Calculated properties

Hf2Zr2CN3 (Imm2), +2% biaxial strain in the (010) plane
functional: PBEsol
density of states within about 0.2 eV of the Fermi level: 0.271 states/eV per atom
energy relative to the unstrained cell: 17.71 meV/atom
mean in-plane stress, positive in tension: 11.58 GPa

Bi$_2$Sb$_4$Se$_6$Te$_3$, nanosheet, strained +2.4% along both in-plane axes
functional: GLLB-SC
electron effective mass: 0.12 m_e

Cr$_3$Ga$_9$C$_5$ (Amm2)
functional: PBE
lattice constant a: 3.235 Å
lattice constant b: 14.65 Å
lattice constant c: 9.867 Å

WMoN2Br2 (P-6m2)
functional: rev-vdW-DF2
density of states within about 0.2 eV of the Fermi level: 0.878 states/eV per atom

GaTaCl$_8$ (P2)
functional: PET-OMat-S+D3(BJ) (machine-learned potential)
shear modulus (Hill average): 4.29 GPa
Young's modulus (Hill average): 10.77 GPa
Poisson's ratio (Hill average): 0.254

HfTaC$_2$ (Cm), (001)-plane biaxial strain: -1%
functional: r2SCAN
lattice constant a: 10.07 Å
lattice constant b: 4.487 Å
lattice constant c: 6.456 Å
density: 13.80 g/cm³
mean distance to the nearest neighbour: 2.242 Å
shortest distance from Hf to its first shell of neighbours: 2.244 Å
lab value: unstrained Ta0.5Hf0.5C (alloy, rock salt, Fm-3m): density 13.6 g/cm³ (X-ray diffraction)

HfSiC$_2$ (P6$_3$mc)
functional: WC
calculated band gap: 0.98 eV

SnGeBi$_4$S$_8$ (C2/m)
functional: rVV10
calculated smallest direct gap: 0.582 eV

In$_2$AlAs$_2$Sb (Imm2), (010)-plane biaxial strain: +1.2%
functional: PBEsol
longest distance from Sb to its first shell of neighbours: 2.792 Å
strain normal to the (010) plane: -0.777 %

CoPtNi6 (P4/mmm)
functional: WC
magnetic moment: 0.75 μB/atom

PbTe (Fm-3m)
functional: r²SCAN+rVV10
shear modulus (Hill average): 27.48 GPa
Young's modulus (Hill average): 68.44 GPa
Poisson's ratio (Hill average): 0.245
longitudinal speed of sound in a polycrystal: 3.163 km/s
transverse speed of sound in a polycrystal: 1.838 km/s
lab value: shear modulus 21.1 GPa (rock salt, ultrasonic sound velocity), Young's modulus 58 GPa, Poisson's ratio 0.28 (300 K, ultrasonic pulse-echo), longitudinal speed of sound 2900 m/s (NaCl type), transverse speed of sound 1610 m/s (rock-salt, ultrasonic)

InAlN$_2$ (Pna2$_1$), uniaxial strain ε = +1% along [010]
functional: r2SCAN
volume: 12.8 Å³/atom

HfSiO$_4$ (P-4m2)
functional: AM05
calculated smallest direct gap: 2.129 eV

10H-ZnS, (0001)-plane biaxial strain: +0.8%
functional: HSE06@PBE
calculated smallest direct gap: 3.232 eV
lab value: unstrained ZnS (β, zincblende, F-43m): band gap 3.84 eV

PdAuPb$_4$ (I422)
functional: PBE
density of states within about 0.2 eV of the Fermi level: 0.460 states/eV per atom

Zr$_2$N$_2$O (I4/mmm)
functional: SevenNet-0 (machine-learned potential)
volume: 18.3 Å³/atom

WN (P6$_3$mc)
functional: SevenNet-l3i5 (machine-learned potential)
bulk modulus: 293 GPa
lab value: WN (P-6m2): bulk modulus 383 GPa

In$_2$Ga$_3$AlN$_6$ (P3m1), (11-20)-plane biaxial strain: -1.6%
functional: GFN1-xTB (tight binding)
energy relative to the unstrained cell: 3.868 meV/atom
mean in-plane stress, positive in tension: -2.761 GPa

WMo3STe7 (Pm), +4.5% shear strain between [010] and [001]
functional: rev-vdW-DF2
density of states within about 0.4 eV of the Fermi level: 0.347 states/eV per atom
energy relative to the unstrained cell: 3.736 meV/atom
shear stress: 1.042 GPa

InGa$_3$Te$_2$Se$_2$ (P3m1)
functional: PBEsol+D3(BJ)
calculated smallest direct gap: 0.251 eV

alpha′-Ag$_3$In (Pm-3m), uniaxial strain ε = +3% along [001]
functional: rVV10
remark: doubtful: the k-mesh, or the interpolation on it, may be too coarse
volume: 19.4 Å³/atom
lab value: unstrained Ag3In (Pm-3m): volume 17.79 Å³/atom (diffraction)

InGaP2 (P3m1)
functional: PBE
lattice constant a: 4.042 Å
lattice constant c: 6.677 Å
density: 4.334 g/cm³
mean distance to the nearest neighbour: 2.437 Å
shortest distance from P to its first shell of neighbours: 2.387 Å
longest distance from P to its first shell of neighbours: 2.580 Å

α-quartz GeO2 (P3221), +3% biaxial strain in the (0001) plane
functional: LAK
remark: doubtful
hole mass (harmonic mean over directions): 3.791 m_e

Cu2GaAlO4 (P-3m1), +2% uniaxial strain along [0001], other dimensions held
functional: r2SCAN
calculated smallest direct gap: 2.398 eV